Compound; Space group; Case; Method; Remark; Result; measured
InSc2N3; P-3m1, #164; -; DFT-PBE; -; "D_calc 5.675 g cm⁻³; avg. NN distance rNN 2.273 Å; unit-cell parameter a 3.255 Å; c-axis lattice parameter 7.870 Å; average nearest-neighbor distance at the 6-coordinate In site 2.336 Å"; -
MnNiP; P-62m, #189; (0001) biaxial strain, ε = +1.6%; PET-OMat-S (machine-learned potential); -; cell volume per atom 11.5 A^3/atom; -
cubic perovskite lead zirconate; -; under an applied pressure of 8 GPa; DFT-PBEsol; -; "unit-cell parameter a 4.084 Å; D_calc 8.444 g cm⁻³; avg. NN distance rNN 2.211 Å; minimum distance from Zr to its nearest neighbors 2.042 Å; distance from Zr to its farthest first-shell neighbor 2.042 Å; ΔV/V0 -4.196 %"; "PbZrO3 (cubic perovskite, Pm-3m) at ambient pressure: density 7.9826 g/cm³ (520 K, X-ray density from lattice constant); PbZrO3 (cubic perovskite, paraelectric, Pm-3m) at ambient pressure: a = 4.16 Å (523 K)"
ordered Ta0.75Nb0.25C; Cmmm, #65; under uniaxial strain of -2% in the [010] direction; rev-vdW-DF2; -; "density of states N(E) averaged over approximately EF ± 0.2 eV 0.320 states/eV per atom; energy difference ΔE with respect to the unstrained lattice 10.74 meV/atom; uniaxial stress (tension positive) -16.38 GPa"; -
MgZnO2; Cm; +1.5% uniaxial strain along [100]; DFT-PBE; -; "hole conductivity effective mass (directional harmonic mean) 0.856 m₀; energy difference ΔE with respect to the unstrained lattice 0.939 meV/atom; uniaxial stress (tension positive) 1.760 GPa"; -
α-tin selenide; Pnma, #62; +1.2% [001]/[100] shear strain; GW (G0W0@PBE); -; computed direct band gap 1.137 eV; unstrained SnSe (orthorhombic, Pnma): smallest direct gap 1.2 eV (300 K)
Pb4FeRuTa2O12; I4/mmm, #139; under uniaxial strain of -2% in the [100] direction; DFT-PBEsol; -; "c-axis lattice parameter 16.13 Å; D_calc 10.10 g cm⁻³; avg. NN distance rNN 2.109 Å; minimum distance from Pb to its nearest neighbors 2.645 Å; distance from Pb to its farthest first-shell neighbor 3.015 Å; average transverse strain 0.707 %"; -
AgAl; R-3m; started as CuPt type; LAK; -; computed band gap Eg 0.00 eV; -
tin dioxide; P6222, #180; -; rigid-ion Morse (force field); without LO-TO splitting; highest Γ-point phonon frequency 902 cm-1; SnO2 (rutile, P42/mnm): highest zone-centre phonon 779.2 cm⁻¹ (powder, Raman)
ordered Ge0.5Si2.5N4; Pm, #6; (001) biaxial strain, ε = +0.75%; DFT-PBE; -; cell volume per atom 11.1 A^3/atom; -
hexagonal tungsten bronze NaW3O9; P6/mmm, #191; -; PET-OMat-S (machine-learned potential); without LO-TO splitting; highest Γ-point phonon frequency 666 cm-1; -
copper gallium oxide; P3m1, #156; -; HSEsol; -; largest atomic spin magnetic moment 0.093 μB; -
NiAs-type manganese selenide; -; (0001) biaxial strain, ε = +3%; DFT-PBE; -; "unit-cell parameter a 3.898 Å; c-axis lattice parameter 6.026 Å; D_calc 5.610 g cm⁻³; avg. NN distance rNN 2.708 Å; minimum distance from Se to its nearest neighbors 2.708 Å; distance from Se to its farthest first-shell neighbor 2.708 Å"; "unstrained MnSe (NiAs type, P63/mmc): a = 3.87, c = 6.3 Å (powder, 4.2 K, neutron diffraction); unstrained MnSe (α, NaCl type, Fm-3m): density 5.47 g/cm³ (X-ray lattice constant)"
Cd2MgWO6; I4/m; on the lattice of Sr2MgWO6; LDA+U; -; me* 0.31 m₀; -
ordered Sn0.25Ge0.75O2; C2/m, #12; -; DFT-r2SCAN; -; computed direct band gap 2.225 eV; -
Ru6Ge2Si; P-6, #174; (0001) biaxial strain, ε = +1%; DFT (LDA); -; "density of states N(E) averaged over approximately EF ± 0.2 eV 0.830 states/eV per atom; energy difference ΔE with respect to the unstrained lattice 3.490 meV/atom; half-trace of the in-plane stress tensor (compression negative) 3.877 GPa"; -
LuInGa2O6; P-3m1, #164; -; DFT-PBEsol; -; lowest q = 0 optical phonon frequency ν_opt (minus sign if imaginary) 77.94 cm-1; -
ilmenite-type ZnGeO3; R-3; +0.5% biaxial strain in the (10-10) plane; HSE06@PBE; -; computed band gap Eg 3.82 eV; -
ordered Sn0.5Ge0.5Si2N4; Pm, #6; -; GFN1-xTB (tight binding); -; cell volume per atom 11.7 A^3/atom; -
TiMoN2; P-3m1, #164; constrained to the ZrMoN2 lattice; DFT-r2SCAN; -; ⟨vF⟩ 3.388 10⁵ m/s; -
Ti3MoS8; P-6m2, #187; under uniaxial strain of +2.4% in the [11-20] direction; DFT-r2SCAN; -; computed band gap Eg 0.00 eV; -
zincblende zinc sulfide; F-43m, #216; +0.75% [001]/[110] shear strain; DFT-PBEsol; -; "energy difference ΔE with respect to the unstrained lattice 0.170 meV/atom; shear stress 0.367 GPa"; -
MgPbZn2Te4; P-4m2, #115; -; MACE-MPA-0 (machine-learned potential); -; enthalpy of formation -0.49 eV/atom; -
HfV2Au4Si4; Immm, #71; -; DFT-PBE; -; largest atomic spin magnetic moment 0.000 μB; -